Calculated properties

- In3Al2As2Sb3 (space group R3m): r2SCAN volume 30.1 A^3/atom
- Fe₉Ge (space group #12), at 5 GPa: PBEsol magnetic moment 1.84 Bohr magnetons per atom
- Al₂AgCu₅ (space group #123): r2SCAN N(E) within ~0.2 eV of EF 0.288 states/eV per atom
- SrRh₄P₃ (space group #123): PET-MAD-S 1.6 (machine-learned potential) second-order elastic constant C44 23.93 GPa, Hill-averaged Poisson ratio 0.308, polycrystalline longitudinal elastic wave velocity vl 4.911 km s⁻¹, transverse acoustic velocity vT in polycrystalline form 2.585 km s⁻¹, Debye temperature derived from elastic moduli 335.7 K
- cubic zinc sulfide, +1% axial strain in the [001] direction: r2SCAN+D4 lowest Γ-point phonon frequency excluding acoustic modes (imaginary reported as negative) 276.8 cm⁻¹, one-third of the trace of the high-frequency dielectric tensor 5.433, directionally averaged long-wavelength refractive index 2.331, birefringence (ne − no) 0.011 [experiment: unstrained ZnS (cubic, F-43m): refractive index 2.3 (at 1060 nm, 298 K); unstrained ZnS (sphalerite, F-43m): electronic permittivity 5.2; unstrained ZnS (wurtzite, P63mc): size of the birefringence 0.004 (single crystal, at 1400 nm)]
- InAl4Sb5 (space group Imm2), +1.5% biaxial strain in the (001) plane: r2SCAN static k value 12.7
- orthorhombic LaYO3 (space group Pnma), +2.4% biaxial strain in the (001) plane: r2SCAN distance from yttrium to the furthest atom in its first coordination sphere 2.337 Å, strain perpendicular to the (001) plane -2.088 %
- trirutile MgBi₂O₆, (001) plane strained biaxially by -1%: r2SCAN (remark: without LO-TO splitting) highest phonon wavenumber at q = 0 (without LO–TO splitting) 688 cm⁻¹
- La₂Sc₂AlN₅ (space group #160): optB86b-vdW (remark: doubtful: it includes the strain energy of another functional's geometry) ΔHf -1.50 eV/atom
- Mn₃Ru (space group #221): MN12-SX (remark: doubtful) average Fermi velocity 7.460 10⁵ m/s
- Al₂ZrO₅ (space group #63): PBEsol (remark: without LO-TO splitting) highest phonon wavenumber at q = 0 (without LO–TO splitting) 837 cm⁻¹
- YZrIn4 (space group F-43m): PBEsol volume 22.9 A^3/atom
- fcc calcium (space group #225), +3% axial strain in the [111] direction: LDA volume 38.7 A^3/atom [experiment: unstrained Ca (Fm-3m): volume 43.93 Å³/atom (298 K, diffraction)]
- Ti4CN3 (space group P-3m1): PET-OMat-S (machine-learned potential) K0 255 GPa
- SiO2 (space group C2221), at 4 GPa: DD-r2SCANH computed energy gap 10.45 eV [experiment: SiO2 (quartz, P3121) at ambient pressure: band gap 9.0 eV (approximate)]
- LiAgSe (space group #216), using the LiAgTe cell parameters: MACE-MPA-0 (machine-learned potential) (remark: without LO-TO splitting) highest phonon wavenumber at q = 0 (without LO–TO splitting) 134 cm⁻¹